First-principles data

At the HSE06+D3 level, ZnAl2Se3 (P3m1) shows a calculated bandgap energy of 1.95 eV.
According to r2SCAN, LaO<sub>4</sub>Ta (C2/c, #15) has a calculated min. direct gap of 4.81 eV.
At the r2SCAN level, hexagonal BaO<sub>3</sub>Ti shows an average volume per atom of 13.2 Å³ per atom. In the lab, it shows a volume of 13.21 Å³/atom (296 K, diffraction).
According to HSE06, BBeO<sub>6</sub>VZn (C2, #5) (temperature: 300, grain: 20) has a HSE06 BTE lattice thermal conductivity κ<sub>L</sub> in the best-conducting direction at 300 K of 15.22 W m⁻¹ K⁻¹, an average isotopically pure lattice thermal conductivity at 300 K (BTE, HSE06) of 12.19 W m⁻¹ K⁻¹, a 4-phonon scattering normalised by total scattering for heat-transporting modes at 300 K (phonon Boltzmann equation, HSE06 hybrid DFT) of 5.5 %, a Λ<sub>50</sub> at 300 K (phonon BTE, HSE06) of 75.7 nm, a 300 K lattice thermal conductivity (LTC) along a from the Peierls–Boltzmann equation using HSE06 of 15.20 W m⁻¹ K⁻¹ and a BTE-calculated LTC along the b axis at 300 K using HSE06 of 10.81 W m⁻¹ K⁻¹.
At the harmonic phonons (r2SCAN+U, with PBEsol+U's Born charges) level, CuNi4O5 (C2/m) shows a lowest optical phonon frequency at Γ from r2SCAN+U (negative if imaginary) of 81 cm^-1, an average vibrational frequency from r2SCAN with a Hubbard U correction of 322 cm^-1, an E<sub>ZPE</sub> (r²SCAN+U) of 59.9 meV atom⁻¹, a maximum phonon frequency ω<sub>max</sub> calculated with r²SCAN+U of 578 cm^-1 and a harmonic volumetric heat capacity at 298 K (r2SCAN+U) of 3.61 MJ/(m³·K).
At the r2SCAN+rVV10 level, a CsMo<sub>3</sub>S<sub>3</sub>(10-10) slab (P6<sub>3</sub>/m, #176) shows a surface energy of 0.29 J m-2.
According to r2SCAN, GaGe (P-3m1) has an E<sub>form</sub> of 0.19 eV/atom.
According to r2SCAN, O<sub>2</sub>Si (R32, #155) (remark: the crystal is unstable) has an energy release (−ΔE) for reaction with water ice of 0.00 eV per molecule.
At the r2SCAN level, a Pd<sub>6</sub>ScZr(111) slab (P4/mmm, #123) shows a surface energy of 1.95 J m-2.
According to DD-r2SCANH with spin-orbit coupling, CsSrAsO3 (P213) has a calculated bandgap energy of 6.67 eV.
According to r2SCAN, NiAs-type NiS has an elastic shear modulus of 51 GPa and a Young's modulus of 133 GPa.
At the a learned potential level, B<sub>6</sub>TaV<sub>3</sub> (Amm2, #38) (pair: Ta V) shows a ML-potential energy change for the most favourable interchange of two atoms (ML-relaxed cells, not DFT-relaxed) of -0.12 eV and a MLIP energy of the most stable alternative ordering relative to the crystal (smallest cells, or any cell if clearly below the crystal, relaxed with the MLIP but not DFT) of -20 meV atom⁻¹.
At the r2SCANh level, Cu<sub>4</sub>O<sub>4</sub>PbSr (P2<sub>1</sub>/c, #14) shows a calculated bandgap energy of 2.19 eV.
At the r2SCAN level, As<sub>2</sub>GeSi (P2/m, #10) shows an optical dielectric constant of 6.96, a lowest zone-center optical phonon frequency of 46 cm^-1, a highest Γ-point phonon frequency including LO–TO splitting of 440 cm^-1 and a maximum eigenvalue of the total (electronic + ionic) static dielectric tensor of 8.9.
According to r2SCAN, Ag<sub>3</sub>CuMg<sub>4</sub>Sb<sub>4</sub> (I-4c2, #120) has an E<sub>form</sub> of -0.26 eV/atom.
At the r2SCAN level, the (114) surface of BeZnSnGeAs4 (I-4) (remark: may be polar) shows a surface energy of 0.88 J m-2.
At the r2SCAN+rVV10 level, a CaO<sub>3</sub>Pd(011) slab (Cmcm, #63) shows a surface energy of 1.72 J m-2.
At the r2SCAN+rVV10 level, Te8S (C2) shows an average volume per atom of 33.0 Å³ per atom.
At the r2SCAN+U level, O<sub>31</sub>Ti<sub>16</sub> (Cm, #8) shows a magnetic moment per atom of 0.00 μ_B/atom.
At the PBEsol level, Fe<sub>3</sub>NiP<sub>10</sub>S<sub>2</sub> (P-1, #2) shows an E<sub>form</sub> of -0.54 eV/atom.
At the Boltzmann equation in r2SCAN+rVV10, with Mg's mass set to 112.4 level, MgSb<sub>2</sub> (I4<sub>1</sub>22, #98) (temperature: 300, mass of: Mg, mass: 112.4) shows a wave-like tunneling fraction of the lattice thermal conductivity at 300 K from the Boltzmann transport equation in r2SCAN with the mass of one element altered of 3.00 %, a r2SCAN BTE 4ph share of heat-carrying phonon scattering at T = 300 K with mass substitution on one element of 9.0 %, a phonon mean free path at 50% cumulative lattice thermal conductivity at 300 K (BTE, r2SCAN, one element's mass changed) of 47.2 nm, a lattice thermal conductivity along the a axis at 300 K from the Boltzmann transport equation in r2SCAN with the atomic mass of one element changed of 1.82 W m⁻¹ K⁻¹, a b-axis lattice thermal conductivity at 300 K (BTE, r2SCAN) with the atomic mass of one element changed of 1.82 W m⁻¹ K⁻¹ and a r²SCAN Boltzmann transport lattice thermal conductivity κ<sub>lat</sub> along c at 300 K with an artificial mass for one element of 2.74 W m⁻¹ K⁻¹.
At the r2SCAN level, AcCd2 (P6/mmm) (remark: the magnetic order is undecided) shows a maximum on-site magnetic moment of 0.03 μ_B, a μ<sub>0M</sub> of 0.01 T, a magnitude of the spin polarization at the Fermi level of 9 % and a ferromagnetic stabilization energy relative to the lowest competing magnetic order of 0.4 meV per magnetic atom.
According to HSE06, BeCP<sub>2</sub> (I-42d, #122) has an average volume per atom of 12.0 Å³ per atom.
According to HSE06, Br<sub>2</sub>CsInO<sub>3</sub>Te (P-1, #2) has an average volume per atom of 28.1 Å³ per atom.
According to r2SCAN+rVV10, a RhTe<sub>3</sub>(10-2) slab (P2<sub>1</sub>/c, #14) has a surface energy of 0.58 J m-2.
At the HSE06 level, LuB3O6 (Cc) shows a calculated min. direct gap of 7.09 eV.
According to r2SCAN+rVV10, Bi<sub>2</sub>Te<sub>3</sub>Tl (P-3m1, #164) has an unscreened plasma frequency along a of 4.35 eV, an unscreened plasma frequency along b of 4.35 eV, a plasma energy along the c direction of 2.72 eV and a largest plasma energy ħω_p along any direction of 4.35 eV.
At the r2SCAN level, B<sub>2</sub>C<sub>2</sub>Li (P-3m1, #164) shows a magnetic moment per atom of 0.00 μ_B/atom.
At the r2SCAN level, Hf<sub>3</sub>O<sub>10</sub>Zn<sub>4</sub> (Pmn2<sub>1</sub>, #31) shows a magnetic moment per atom of 0.00 μ_B/atom.
At the strained cells' levels (r2SCAN, without spin-orbit coupling) level, SSe<sub>8</sub> (P2/c, #13) (temperature: 600, bands: hse06, carriers: electrons, doping: 19) shows an electron deformation potential of 1.1 eV.
According to strained cells' levels (r2SCAN, without spin-orbit coupling), Sr3BiN (Pm-3m) (temperature: 900, bands: hse06, carriers: holes, doping: 19) has a hole deformation potential of 2.6 eV.
According to r2SCANh, Ba<sub>2</sub>CuO<sub>6</sub>Ta (Fm-3m, #225) has an E<sub>g</sub> (r2SCANh) of 1.74 eV and a ΔE<sub>g</sub> (smallest vertical gap minus band gap, r²SCANh) of 0.07 eV.